| formula | symmetry | system | functional | remark | result | experiment |
|---|---|---|---|---|---|---|
| Sc6Al2CN | Fm-3m, #225 | uniaxial [111] strain of +2.4% | DFT-PBEsol | - | electronic DOS in a window of about ±0.2 eV centered on the Fermi energy 0.338 states/eV per atom; strain energy 6.237 meV per atom; uniaxial stress (tension positive) 4.775 GPa | - |
| TaTi4CN4 | P3m1, #156 | - | rSCAN | doubtful: it includes the strain energy of another functional's geometry | formation energy -1.33 eV per atom | - |
| cerium iron silicide (CeFe2Si2) | I4/mmm, #139 | - | LDA+U | - | electronic DOS in a window of about ±0.2 eV centered on the Fermi energy 1.077 states/eV per atom | - |
| strontium calcium sulfide (Sr2CaS3) | P-3m1, #164 | - | DFT-PBEsol | - | average volume per atom 25.1 Å³/atom | - |
| NiSbTe | P3m1 | - | r²SCAN+SOC | - | electronic DOS in a window of about ±0.2 eV centered on the Fermi energy 0.387 states/eV per atom | - |
| intermetallic IrNiCuAl | F-43m, #216 | - | HISS | - | average volume per atom 12.2 Å³/atom | - |
| magnesium manganese iodide (Mg2MnI6) | C2/m, #12 | fixed Mg2CaI6 cell | rVV10 | - | net magnetic moment μ 0.56 μ_B/atom | - |
| Pd2CuZn6 | P-62m | - | DFT-PBEsol | - | electronic DOS in a window of about ±0.2 eV centered on the Fermi energy 0.254 states/eV per atom | - |
| intermetallic Y2Zr2Zn3Cd | I4mm, #107 | - | DFT-r2SCAN | - | volumetric mass density 6.555 g cm⁻³; average distance from each atom to its closest neighbor 2.957 Å; a-axis lattice constant 4.910 Å; c 14.05 Å; Zn–neighbour distance averaged over the 9 closest atoms 3.030 Å; Cd–neighbour distance averaged over the 9 closest atoms 3.075 Å | - |
| Sc6Bi2SbS3 | C2/m, #12 | +1.6% [010] uniaxial strain, lateral dimensions fixed | HISS | - | calculated Eg 0.00 eV | - |
| Ba3HfSnPbO9 | P3m1, #156 | fixed Ba3HfTiSnO9 cell | DFT-PBEsol | without LO-TO splitting | ω_max(Γ) 858 1/cm | - |
| MgBeGe2As4 | I-4, #82 | fixed MgBeSi2As4 cell | DFT-r2SCAN | - | average distance from each atom to its closest neighbor 2.328 Å; mean Ge-site bond distance (CN = 4) 2.414 Å | - |
| lanthanum indium sulfide (LaInS2) | R-3m, #166 | - | HSE12 | - | calculated min. direct gap 0.775 eV | - |
| Ag4SrAs2 | R-3m | - | DFT-r2SCAN | - | average volume per atom 21.0 Å³/atom | - |
| CuRh2Pt | I4/mmm | - | DFT-r2SCAN | doubtful: the average over energy may be far from the value at the Fermi level itself, and can even change the other way | electronic DOS in a window of about ±0.2 eV centered on the Fermi energy 0.991 states/eV per atom | - |
| Zn6SeS5 | P31m, #157 | - | DFT-r2SCAN | - | average volume per atom 20.1 Å³/atom | - |
| ZrTiSe4 | P2/m | -3% uniaxial strain along [010] | rVV10 | - | average volume per atom 23.8 Å³/atom | unstrained ZrTiSe4 (P2/m): volume 23.13 Å³/atom (diffraction) |
| BI3 | P6_3/m, #176 | pressure: 4 GPa | r²SCAN+D3(BJ) | - | average volume per atom 30.4 Å³/atom | BI3 (P63/m) at ambient pressure: volume 38.48 Å³/atom (diffraction) |
| intermetallic Sc3Mn2Zn | P4/mmm, #123 | - | DFT-PBEsol | - | lowest ω_opt(Γ) (< 0 if imaginary) 96.47 1/cm | - |
| Tl3TeBr | C2/m, #12 | -1.5% equibiaxial strain in (100) | DFT-HSE06 | - | maximum distance from Tl to its first-shell neighbors 4.190 Å; strain along the (100) plane normal 1.995 % | - |
| intermetallic PtNi5 | P4/mmm, #123 | fixed CoNi5 cell | DFT-PBEsol | - | electronic DOS in a window of about ±0.2 eV centered on the Fermi energy 1.541 states/eV per atom; spin polarization P close to the Fermi level -71.07 %; largest atomic spin magnetic moment 0.667 μ_B | - |
| TiCu2 | P6/mmm | - | MS1 | - | average volume per atom 12.9 Å³/atom | - |
| potassium scandium chloride (K2ScCl5) | P4/mmm, #123 | - | PET-OMat-S (machine-learned potential) | - | formation energy -2.21 eV per atom | - |
| YBiO2S | P3m1, #156 | - | DFT-r2SCAN | - | directional harmonic mean hole mass ⟨1/mh*⟩⁻¹ 0.661 m₀ | - |
| In2Ga3P2As3 | Imm2 | - | DFT-r2SCAN | - | average volume per atom 23.9 Å³/atom | - |
| intermetallic LaPd2Sn | R-3m, #166 | - | DFT-r2SCAN | - | formation energy -0.86 eV per atom | - |
| CuAu-type CuGaTe2 | - | - | PET-OMAD-S+D3(BJ) (machine-learned potential) | without LO-TO splitting | ω_max(Γ) 229 1/cm | - |
| titanium palladium platinum germanide (Ti2PdPtGe2) | P-4m2, #115 | - | PET-OMat-S (machine-learned potential) | - | average volume per atom 17.8 Å³/atom | - |
| rubidium scandium chloride (RbSc2Cl7) | Cmmm, #65 | -1.5% equibiaxial strain in (001) | DFT-PBEsol | without LO-TO splitting | ω_max(Γ) 319 1/cm | - |
| intermetallic W3Al5 | Pmmm, #47 | - | DFT-HSE06 | - | electronic DOS in a window of about ±0.2 eV centered on the Fermi energy 0.401 states/eV per atom | - |
| MgTe | Fm-3m | - | DFT-PBEsol | - | isotropic average of the lattice thermal conductivity tensor at room temperature 5.924 W/m-K; average lattice thermal conductivity of the isotopically pure crystal at room temperature 6.053 W/m-K | - |
| ε-Co3N | - | uniaxial [0001] strain of -0.75% | DFT-r2SCAN | doubtful: the result may have an error that comes from the set-up or the analysis | lowest ω_opt(Γ) (< 0 if imaginary) -465.5 1/cm | - |